Computed values

In₂GaAs₃ [I4̄m2], (100) surface plane, 6.3 Å thick film / HSE03 / calculated minimum direct energy gap: 1.264 eV
ScCu₂InO₄ [C2/m], (010) surface plane, 8.1 Å thick film / DFT-PBEsol / IP: 4.31 eV
GeSi₄C [Imm2], point defect Si_Ge×, 30-atom supercell, elemental reference states / DFT-PBEsol / formation enthalpy: -0.41 eV
Sn₂GeSi [R3m] / PET-OMAD-S (machine-learned potential) / compression modulus: 53 GPa
KBiS₂ [P4/mmm], (110) surface plane, 17.8 Å thick film / DFT-PBEsol / average nearest-neighbor distance ⟨dNN⟩: 2.738 Å / separation of the film's two opposite outermost atomic planes: 17.94 Å / shortest interatomic distance: 2.548 Å
NaSrP [P6̄2m] / PBE+D3 / V/N: 25.3 Å^3/atom
CdZnSe₂ [P3m1], (112̄0) surface plane, 10.3 Å thick film / DFT-PBE (remark: doubtful: it includes the strain energy of another functional's geometry) / surface energy σ: 0.27 J/m²
ScInN₂ [R3̄m], (112̄0) surface plane, 14.8 Å thick film / DFT-PBE / surface energy σ: 1.93 J/m²
CaCeZr₂O₇ [Imma], point defect La_Zr (site 2 of 2), substituted fraction x = 1/8 / MACE-MPA-0 (machine-learned potential) / energy of substitution: 1.31 eV
In3GaP2As2 [Cm], (010) surface, 8.3 Å film / DFT-PBE / IP: 5.15 eV
Ge₅SSe₂Te₂ [Cm], (010) surface plane, 8.0 Å thick film / MACE-MPA-0 (machine-learned potential) / surface energy σ: 0.15 J/m²
Cd₂HgSeTe₂ [P3m1], (112̄0) surface plane, 4.5 Å thick film / DFT-HSE06 / calculated minimum direct energy gap: 2.452 eV
3R-MoTe2 [R3m], sheet, 4 layers / rVV10 (remark: doubtful) / conduction band minimum below the vacuum level: 4.20 eV; vs experiment: MoTe2 (P63/mmc): electron affinity 4.14 eV (film, 5.6 nm, UPS valence edge combined with the Tauc gap)
In₃NPAs [P3m1], point defect V_N×, 24 atoms/cell / DFT-r2SCAN / electronic DOS in a window of about ±0.4 eV centered on the Fermi energy: 0.175 states/eV per atom
MnCoSb6 [C2/m] / DFT-PBEsol / lattice parameter a: 12.80 Å / unit-cell parameter b: 9.089 Å / c-axis lattice parameter: 9.089 Å
brucite MgH₂O₂, freestanding sheet, 2 monolayers / PBE0@PBE / conduction band minimum below the vacuum level: 0.53 eV
Al₅P₃As₂ [R3m], (112̄0) surface plane, 4.0 Å thick film / PBE+D3(BJ) / conduction band minimum below the vacuum level: 3.74 eV
Ba₂Mg₄Pb₃Sb [P4̄m2] / PW91 / electronic DOS in a window of about ±0.4 eV centered on the Fermi energy: 0.225 states/eV per atom
rock-salt SnTe [Fm3̄m], point defect V_Sn×, Te-rich case, periodic cell with 32 atoms / optB88-vdW / formation enthalpy: 0.73 eV
CaF2-type CoSi₂, (110) surface plane, 9.4 Å thick film / DFT-PBE / electronic DOS in a window of about ±0.2 eV centered on the Fermi energy: 0.567 states/eV per atom
Hf₃C₂N, (001) thin film, thickness of about 14 Å, with substitution of the outermost C by B / DFT-PBEsol / average nearest-neighbor distance ⟨dNN⟩: 2.248 Å / thickness d from the bottommost to the topmost atom: 11.55 Å / nearest-neighbor distance between a substituted site and the rest of the film: 2.289 Å
γ-GaSe [R3m], Cl substituting for Se (site 1 of 2), under -1% of biaxial strain in the (0001) plane, 1 in 14 / PET-OMat-S+D3(BJ) (machine-learned potential) / energy of substitution: -0.20 eV
Sn2S3Se, sheet / SCAN / IP: 6.58 eV
tetragonal SrSnO₃ / DFT (LDA) / V/N: 13.0 Å^3/atom; vs experiment: SrSnO3 (Pnma): volume 13.13 Å³/atom (diffraction)
cubic AlP, point defect P_Al×, 54 atoms/cell / PBE0@PBE (remark: doubtful) / calculated maximum gap around the Fermi energy: 0.987 eV; vs experiment: undoped AlP (zincblende, F-43m): band gap 2.45 eV (298 K, indirect)
NbSe2, sheet, under -0.75% of biaxial strain in its plane / DFT-PBEsol (remark: doubtful) / electronic DOS in a window of about ±0.4 eV centered on the Fermi energy: 0.705 states/eV per atom
Sn₄Se₅S₃ [Cm], freestanding sheet, 1L / PBE+D3(BJ) (remark: doubtful) / electron effective mass m*: 0.34 m0
YNbO4 [P21] / MACE-MPA-0 (machine-learned potential) / polycrystalline shear modulus in the Voigt-Reuss-Hill approximation: 63.27 GPa / E_VRH: 163.1 GPa
Pb2HfTiO6 [I4mm], Bi substituting for Pb, 12.5% Bi / DFT-r2SCAN / lattice parameter a: 5.689 Å / c-axis lattice parameter: 8.305 Å / ⟨dNN⟩ (dopant site, 8-fold coordination): 2.604 Å / relative change in mean atomic volume: 0.466 %
Ag₈OF₃ [P3̄m1] / DFT-r2SCAN / enthalpy of formation: -0.68 eV/atom
PbCdTe₂ [R3̄m], (112̄0) surface plane, 6.7 Å thick film / PET-OMat-S (machine-learned potential) / surface energy σ: 0.30 J/m²
AgAs₂ [Pnnm], (001) surface plane, 6.8 Å thick film / DFT-PBE / electronic DOS in a window of about ±0.2 eV centered on the Fermi energy: 0.308 states/eV per atom